First-principles data

Within PBEsol, rhombohedral ScAlO$_3$ (space group R$\bar{3}$c) (remark: without LO-TO splitting) is found to have a top zone-centre optical mode of 753 1/cm.

Within N12, rhombohedral CaZrO$_3$ (space group R$\bar{3}$c) (remark: without LO-TO splitting) is found to have a top zone-centre optical mode of 788 1/cm.

Within PET-OMat-S (machine-learned potential), tetragonal SrVMnP$_2$ (space group I$\bar{4}$m2) (remark: without LO-TO splitting) is found to have a top zone-centre optical mode of 370 1/cm.

monoclinic HfZrAg$_8$ (space group C2/m) was studied in r²SCAN (remark: without LO-TO splitting), where its top zone-centre optical mode equals 209 1/cm.

Ca2MgAu2 (space group Immm) was studied in PET-OMat-S (machine-learned potential) (remark: without LO-TO splitting), where its top zone-centre optical mode equals 242 1/cm.

Within MACE-MPA-0 (machine-learned potential), KLaHf2O6 (space group Amm2) (remark: without LO-TO splitting) is found to have a top zone-centre optical mode of 763 1/cm.

CTe2 (space group Cmce) (at 6 GPa) was studied in HSE06+D3(BJ) (remark: without LO-TO splitting), where its top zone-centre optical mode equals 983 1/cm.

CsMnO2 (space group Fd-3m) was studied in MACE-MPA-0 (machine-learned potential) (remark: without LO-TO splitting), where its top zone-centre optical mode equals 528 1/cm.

Cs2SnClBr5 (space group I4mm) was studied in PET-MAD-S 1.6 (machine-learned potential) (remark: without LO-TO splitting), where its top zone-centre optical mode equals 269 1/cm.

Experiment gives ScN (Fm-3m) a highest zone-centre phonon of 340.7 cm⁻¹ (film, spectroscopic ellipsometry). Within PBEsol, rock-salt ScN (space group Fm-3m) (remark: without LO-TO splitting) is found to have a top zone-centre optical mode of 305 1/cm.

Experiment gives Y2O3 (Ia-3) a highest zone-centre phonon of 592 cm⁻¹ (powder, Raman). Within PBEsol, orthorhombic Y$_2$O$_3$ (space group Pbca) (remark: without LO-TO splitting) is found to have a top zone-centre optical mode of 596 1/cm.

Within PET-OMAD-S (machine-learned potential), tetragonal SnGe$_3$C$_6$ (space group I$\bar{4}$m2) (remark: without LO-TO splitting) is found to have a top zone-centre optical mode of 838 1/cm.

orthorhombic TaWCo$_3$Ni$_3$ (space group Amm2) was studied in PBEsol (remark: without LO-TO splitting), where its top zone-centre optical mode equals 299 1/cm.

Within MACE-MPA-0 (machine-learned potential), monoclinic K$_3$Ba$_6$SbP$_2$O$_3$ (space group C2/m) (remark: without LO-TO splitting) is found to have a top zone-centre optical mode of 342 1/cm.

tetragonal FeCoPd$_6$ (space group P4/mmm) was studied in r²SCAN (remark: without LO-TO splitting), where its top zone-centre optical mode equals 222 1/cm.

Within PBEsol, RbKPb2Sb2 (space group P3m1) (remark: without LO-TO splitting) is found to have a top zone-centre optical mode of 146 1/cm.

Within LDA, monoclinic C$_2$H$_6$Zn (space group P2$_1$/c) (remark: without LO-TO splitting) is found to have a top zone-centre optical mode of 3010 1/cm.

Within PET-MAD-S 1.6 (machine-learned potential), tetragonal In$_4$Ga$_2$N$_3$As$_3$ (space group P$\bar{4}$m2) (remark: without LO-TO splitting) is found to have a top zone-centre optical mode of 491 1/cm.

Within PET-OMat-S (machine-learned potential), tetragonal Hf$_4$AuIn$_3$ (space group I4/mmm) (remark: without LO-TO splitting) is found to have a top zone-centre optical mode of 164 1/cm.

As measured, Si0.5Ge0.5 (diamond-type random alloy, Fd-3m) has a highest zone-centre phonon of 490 cm⁻¹ (film, 300 K, Raman scattering). hexagonal SiGe (space group P$\bar{6}$m2) (-1.5% biaxial strain parallel to (10$\bar{1}$0)) was studied in HSE06 (remark: without LO-TO splitting), where its top zone-centre optical mode equals 491 1/cm.

V2Al5Fe (space group P-4m2) was studied in MACE-MPA-0 (machine-learned potential) (remark: not the ground state; without LO-TO splitting), where its top zone-centre optical mode equals 351 1/cm.

Ta4V6PbSi (space group P-3m1) was studied in PET-OMat-S (machine-learned potential) (remark: without LO-TO splitting), where its top zone-centre optical mode equals 406 1/cm.

Mn2CoZn (space group F-43m) was studied in MACE-MPA-0 (machine-learned potential) (remark: not the ground state; without LO-TO splitting), where its top zone-centre optical mode equals 234 1/cm.

Within HISS, Sc3SnP2 (space group P63/mmc) (remark: without LO-TO splitting) is found to have a top zone-centre optical mode of 373 1/cm.

Within SevenNet-0 (machine-learned potential), KB2BiO6 (space group R-3) (remark: without LO-TO splitting) is found to have a top zone-centre optical mode of 1084 1/cm.

Within PBEsol, tetragonal CrZn$_3$ (space group I4/mmm) (remark: without LO-TO splitting) is found to have a top zone-centre optical mode of 243 1/cm.

Within MACE-MPA-0 (machine-learned potential), tetragonal SrCaZr$_2$O$_6$ (space group P4/mmm) (remark: without LO-TO splitting) is found to have a top zone-centre optical mode of 798 1/cm.

NiTlS (space group C2/m) was studied in HSE06 (remark: doubtful: it relaxed to a cell whose proportions differ from the given one's by over 8%; without LO-TO splitting), where its top zone-centre optical mode equals 386 1/cm.

Within WC, tetragonal LiInGeSe$_4$ (space group I$\bar{4}$) (remark: without LO-TO splitting) is found to have a top zone-centre optical mode of 332 1/cm.

Within rVV10, C4Te6 (space group P21/c) (remark: without LO-TO splitting) is found to have a top zone-centre optical mode of 1379 1/cm.

Within PBEsol0, rhombohedral AgIn$_4$I$_5$ (space group R$\bar{3}$m) (remark: without LO-TO splitting) is found to have a top zone-centre optical mode of 110 1/cm.

Within PET-OMat-S (machine-learned potential), rhombohedral ZrTaCr$_2$C$_4$ (space group R$\bar{3}$m) (remark: without LO-TO splitting) is found to have a top zone-centre optical mode of 644 1/cm.